[DFT-r2SCAN] Hf6Zn6N (Fd-3m, no. 227): computed band gap with SOC = 0.00 eV
[DFT-r2SCAN] TiRuPtCu (Pmmm): computed band gap with SOC = 0.00 eV
[DFT-r2SCAN] Hf2Co5AlB2 (P4/mbm, no. 127): computed band gap with SOC = 0.00 eV
[DFT-r2SCAN] HoMn6Sn6 (P6/mmm, no. 191) (remark: 4f levels left out): computed band gap with SOC = 0.00 eV
[DFT-r2SCAN] Sr8Sn2Si (C2/m, no. 12): computed band gap with SOC = 0.00 eV
[r2SCAN+rVV10] Cs3InU3S8 (R-3m, no. 166): computed band gap with SOC = 0.00 eV
[DFT-r2SCAN] CaAu3Al7 (R-3c, no. 167): computed band gap with SOC = 0.00 eV
[DFT-HSE06] PdBiSb (P213): computed band gap with SOC = 0.00 eV
[DFT-r2SCAN] ZnIn2Sn (P4/mmm): computed band gap with SOC = 0.00 eV
[DFT-HSE06] Sn3Bi2 (Immm, no. 71): computed band gap with SOC = 0.00 eV
[DFT-HSE06] Be2SnAs3 (Cc, no. 9): computed band gap with SOC = 0.00 eV
[DFT-r2SCAN] Ba3Ru2TaO9 (P63/mmc, no. 194): computed band gap with SOC = 0.00 eV
[DFT-r2SCAN] VPd6Sb (P4/mmm, no. 123): computed band gap with SOC = 0.00 eV
[DFT-r2SCAN] Cm6TeO12 (R-3): computed band gap with SOC = 1.46 eV
[DFT-r2SCAN] Mg2Ir2In (P4/mbm, no. 127): computed band gap with SOC = 0.00 eV
[DFT-r2SCAN] Ta3W2Ir (P4/mmm, no. 123): computed band gap with SOC = 0.00 eV
[DFT-r2SCAN] Sr6Au2S (Pnnm, no. 58): computed band gap with SOC = 0.00 eV
[DFT-r2SCAN] ordered Ta0.375Nb0.625 (P4/mmm, no. 123): computed band gap with SOC = 0.00 eV
[DFT-r2SCAN] ZnPtAsO6 (P-31c, no. 163): computed band gap with SOC = 0.00 eV
[DFT-r2SCAN] Zr3BiN (Cmcm): computed band gap with SOC = 0.00 eV
[DFT-HSE06] MgPt5Te (P4/mmm, no. 123): computed band gap with SOC = 0.00 eV
[r2SCAN+rVV10] CrW2Te2Se4 (Pc, no. 7): computed band gap with SOC = 0.00 eV
[DFT-HSE06] Pb6Se5 (C2/m): computed band gap with SOC = 0.00 eV
[DFT-HSE06] PaGeS4 (I41/amd): computed band gap with SOC = 0.00 eV
[DFT-r2SCAN] Mn2AsTe (P-6m2, no. 187): computed band gap with SOC = 0.00 eV
[r2SCAN+rVV10] In5Bi3 (I4/mcm): computed band gap with SOC = 0.00 eV [experimental value: band gap = 0 eV (a metal, no gap)]
[DFT-HSE06] Tl4Dy3ScS8 (R-3m, no. 166) (remark: 4f levels left out): computed band gap with SOC = 1.60 eV
[DFT-r2SCAN] Pt2AgZn6 (C2/m, no. 12): computed band gap with SOC = 0.00 eV
[DFT-r2SCAN] WMnAs2 (Pmn21, no. 31): computed band gap with SOC = 0.00 eV
[DFT-r2SCAN] Sc7Au2S2 (Imm2, no. 44): computed band gap with SOC = 0.00 eV
[DFT-r2SCAN] Ni3Pt2Cu3 (Pmmm): computed band gap with SOC = 0.00 eV
[DFT-r2SCAN] La2Ni4PtSb3 (P-4m2, no. 115): computed band gap with SOC = 0.00 eV